Simulation summary

With MACE-MPA-0 (machine-learned potential), we obtain for NbV2O6 [P-3m1] a bulk modulus B<sub>0</sub> of 222 GPa.
Calculations on trigonal ordered Ga<sub>0.75</sub>Al<sub>0.25</sub>N [P3m1] with PET-OMAD-S (machine-learned potential) yield a bulk modulus B<sub>0</sub> of 187 GPa.
Experiment gives WO3 (P21/c) a bulk modulus of 27 GPa. Calculations on ReO3-type WO<sub>3</sub> with MACE-MPA-0 (machine-learned potential) yield a bulk modulus B<sub>0</sub> of 208 GPa.
Calculations on CaTl2Si2 [P4mm] with PET-OMat-S (machine-learned potential) yield a bulk modulus B<sub>0</sub> of 37 GPa.
With GFN1-xTB (tight binding), we obtain for monoclinic ordered Sn<sub>0.125</sub>Si<sub>0.875</sub>C [Pm] a bulk modulus B<sub>0</sub> of 198 GPa.
Experimentally, GaAs (F-43m) has a bulk modulus of 75 GPa (cubic). With r²SCAN, we obtain for zincblende GaAs a bulk modulus B<sub>0</sub> of 73 GPa.
Calculations on rhombohedral Ga<sub>8</sub>P<sub>5</sub>As<sub>2</sub>Sb [R3m] with PET-OMat-S (machine-learned potential) yield a bulk modulus B<sub>0</sub> of 64 GPa.
With PBEsol, we obtain for cubic Ba<sub>2</sub>PdWO<sub>6</sub> [Fm-3m] (fixed Ba<sub>2</sub>NiWO<sub>6</sub> cell) a bulk modulus B<sub>0</sub> of 204 GPa.
With PET-MAD-S 1.6 (machine-learned potential), we obtain for rhombohedral MoSn<sub>3</sub>S<sub>8</sub> [R-3m] a bulk modulus B<sub>0</sub> of 41 GPa.
With GFN1-xTB (tight binding), we obtain for monoclinic Al<sub>7</sub>P<sub>4</sub>As<sub>3</sub> [Cm] a bulk modulus B<sub>0</sub> of 69 GPa.
Calculations on monoclinic Rb<sub>2</sub>AuCuO<sub>2</sub> [C2/m] with PBEsol yield a bulk modulus B<sub>0</sub> of 21 GPa.
When GaN (hexagonal, P63mc) at ambient pressure is measured, the bulk modulus is 188 GPa. Calculations on zincblende GaN [F-43m] (P = 10 GPa) with PBEsol yield a bulk modulus B<sub>0</sub> of 230 GPa.
Experiment gives LaSe (Fm-3m) a bulk modulus of 74 GPa (powder, synchrotron X-ray diffraction in a diamond anvil cell). With PBE, we obtain for rocksalt LaSe [Fm-3m] a bulk modulus B<sub>0</sub> of 69 GPa.
Calculations on orthorhombic RhCu [Pmma] with MACE-MPA-0 (machine-learned potential) yield a bulk modulus B<sub>0</sub> of 163 GPa.
With Stillinger-Weber (force field), we obtain for trigonal Cd<sub>5</sub>HgS<sub>5</sub>Se [P3m1] a bulk modulus B<sub>0</sub> of 61 GPa.
When GeSe (Pnma) is measured, the bulk modulus is 37.9 GPa. Calculations on rocksalt GeSe [Fm-3m] with PBE yield a bulk modulus B<sub>0</sub> of 58 GPa.
Calculations on NbPb2 [P6222] with PET-MAD-S 1.6 (machine-learned potential) yield a bulk modulus B<sub>0</sub> of 92 GPa.
With MACE-MPA-0 (machine-learned potential), we obtain for CuCo4Ni3 [P-4m2] a bulk modulus B<sub>0</sub> of 203 GPa.
When NiH (Fm-3m) is measured, the bulk modulus is 191 GPa (gamma2, fcc metal lattice with octahedral H (rocksalt), powder, 300 K, x-ray diffraction equation of state). Calculations on cubic NiH [Fm-3m] with PBEsol yield a bulk modulus B<sub>0</sub> of 224 GPa.
In experiments on CuInSe2 (I-42d), the bulk modulus is 75 GPa. With PBE, we obtain for trigonal CuInSe<sub>2</sub> [P3m1] a bulk modulus B<sub>0</sub> of 49 GPa.
Calculations on tetragonal CoAgCu<sub>6</sub> [P4/mmm] with SevenNet-0 (machine-learned potential) yield a bulk modulus B<sub>0</sub> of 126 GPa.
With SevenNet-l3i5 (machine-learned potential), we obtain for trigonal Ti<sub>3</sub>Cr<sub>3</sub>Al<sub>2</sub>C<sub>4</sub> [P-3m1] a bulk modulus B<sub>0</sub> of 185 GPa.
Experiment gives Co (Fm-3m) a bulk modulus of 187 GPa (fcc). Calculations on Co [Fm-3m] with LDA yield a bulk modulus B<sub>0</sub> of 256 GPa.
With PET-OMat-S (machine-learned potential), we obtain for monoclinic ordered InP<sub>0.75</sub>Sb<sub>0.25</sub> [Cm] a bulk modulus B<sub>0</sub> of 50 GPa.